Simulation summary

According to r2SCAN, Nb3MoRu2 in P4/mmm has a room-temperature resistivity of 71.1 μΩ·cm. At the PBEsol level, ordered AlAs$_{0.75}$Sb$_{0.25}$ in P$\bar{4}$m2, tetragonal shows an atomic volume of 24.3 Å^3/atom. At the r2SCAN level, ordered KTlSe$_{0.5}$S$_{1.5}$ in Fmm2, orthorhombic (remark: doubtful) shows a conduction-band effective mass of 0.32 m₀. At the PBEsol level, K2CdSnS4 in C2 (+0.8% uniaxial strain along [010]) (remark: without LO-TO splitting) shows an ω$_{max}$(Γ) of 345 cm⁻¹. At the HSE06 level, WV$_{2}$C$_{3}$ in Cm, monoclinic shows a ΔH$_{f}$ of -0.16 eV/atom. According to rVV10, Sb$_{3}$GaSe$_{3}$STe$_{2}$ in Cm, monoclinic has a conduction-band effective mass of 0.18 m₀. At the MACE-MPA-0 (machine-learned potential) level, Y$_{2}$CuAgSe$_{4}$ in Cm, monoclinic shows an atomic volume of 25.3 Å^3/atom. At the HSE12s level, Ba2CdBi2 in Cmc21 shows a calculated lowest direct bandgap of 0.456 eV and a directionally averaged hole effective mass (harmonic mean) of 0.165 m₀. According to optB88-vdW, AlInS$_{2}$Se in Cc, monoclinic has a calculated E$_{g}$ of 1.56 eV. At the PBEsol level, LaSbO$_{4}$ in I4$_{1}$/a, tetragonal shows a static dielectric constant κ of 22.0. According to PBEsol+D3, Hg2Zn4S3Te3 in P3m1 has a calculated E$_{g}$ of 0.00 eV. At the r2SCAN level, Pb$_{3}$O$_{4}$ in Pbam, orthorhombic (uniaxial [010] strain of +1.5%) shows a longest O–neighbour distance in the first coordination sphere of 2.547 Å and an average lateral strain of -0.299 %. According to LC-ωPBE, chalcopyrite ZnGeAs$_{2}$ in I$\bar{4}$2d, tetragonal (+1.2% biaxial strain parallel to (110)) has a calculated E$_{g}$ of 5.61 eV. As measured, unstrained ZnGeAs2 (chalcopyrite, I-42d) has a band gap of 1.16 eV. At the optB86b-vdW level, Sc$_{2}$TiZn in P4/mmm, tetragonal shows a mean density of states in a window of roughly ±0.2 eV centred on E$_{F}$ of 1.106 states/eV per atom and a mean magnitude of the group velocity on the Fermi surface of 1.977 10⁵ m/s. At the DD-r2SCANH level, RbNaZnO$_{2}$ in C2/c, monoclinic (in the KNaZnO$_{2}$ lattice) shows a calculated lowest direct bandgap of 5.202 eV. According to vdW-DF3-opt1, CaTe in P6$_{3}$/mmc, hexagonal (uniaxial [1$\bar{1}$00] strain of +1.5%) has an atomic volume of 31.9 Å^3/atom. Experiment gives unstrained CaTe (Fm-3m) a volume of 31.93 Å³/atom (diffraction). At the HSE06 level, SrPbF$_{6}$ in R$\bar{3}$, rhombohedral (shear strain of +6.75% between the [1$\bar{1}$00] and [11$\bar{2}$0] directions) shows a calculated lowest direct bandgap of 6.043 eV. According to r2SCAN, CaMg$_{2}$Al$_{2}$Se$_{6}$ in P1, triclinic has a conduction-band effective mass of 0.33 m₀. At the PBEsol level, MnRu2Al in R-3m shows a density of 9.183 g/cc, an average nearest-neighbor distance ⟨d$_{NN}$⟩ of 2.550 Å, a lattice parameter a of 4.176 Å, a cell parameter along the c axis of 10.20 Å and an avg. NN distance at the Al site (8 neighbors) of 2.555 Å. According to SevenNet-0 (machine-learned potential), AlPdBaSi2 in I-4m2, no. 119 has an atomic volume of 20.6 Å^3/atom. According to HSE06, Sr$_{2}$AsCl in R$\bar{3}$m, rhombohedral has a ΔH$_{f}$ of -1.83 eV/atom. At the PBEsol level, Rh in P6$_{3}$/mmc, hexagonal (remark: without LO-TO splitting) shows an ω$_{max}$(Γ) of 254 cm⁻¹. At the PBEsol+D3 level, AgGa$_{2}$BiSe$_{2}$ in I$\bar{4}$m2, tetragonal shows a mean density of states in a window of roughly ±0.2 eV centred on E$_{F}$ of 0.145 states/eV per atom. At the PBEsol level, SrHfF$_{6}$ in Fm$\bar{3}$m, cubic (in the CaHfF$_{6}$ lattice) shows a static dielectric constant κ of 6.4.